Calculated properties

Q: What does DFT-PBEsol give for GaAl₆N₇ (space group R3m, no. 160) (-1.5% isotropic strain within the (0001) plane)?
A: The cell volume per atom is 10.4 Å3/atom.

In the lab, Zr2Ni (I4/mcm) shows a volume of 18.47 Å³/atom (diffraction).
Task: estimate the MACE-MPA-0 (machine-learned potential) result for CuAl2-type Zr₂Ni.
Answer: cell volume per atom 18.7 Å3/atom

Task: estimate the SevenNet-l3i5 (machine-learned potential) result for Ba₂ZrTiO₆ (space group Fm-3m, no. 225).
Answer: cell volume per atom 14.2 Å3/atom

Task: estimate the PET-MAD-S 1.6 (machine-learned potential) result for ordered In₀.₅Al₀.₅N (space group Pmn2₁, no. 31) (+3% isotropic strain within the (001) plane).
Answer: cell volume per atom 13.2 Å3/atom

Q: What does PET-MAD-S 1.6 (machine-learned potential) give for Ta₄Nb₄SiCN₄ (space group C222, no. 21)?
A: The cell volume per atom is 13.1 Å3/atom.

Q: What does PET-MAD-S 1.6 (machine-learned potential) give for Al₅InN₄As₂ (space group Cm, no. 8) (under uniaxial strain of -2.4% in the [001] direction)?
A: The cell volume per atom is 14.5 Å3/atom.

Task: estimate the PET-OMat-S (machine-learned potential) result for Pt₇Rh₃ (space group P3m1, no. 156).
Answer: cell volume per atom 15.3 Å3/atom

Q: What does DFT-PBEsol give for Fe₂CoPd (space group P-6m2, no. 187)?
A: The cell volume per atom is 12.1 Å3/atom.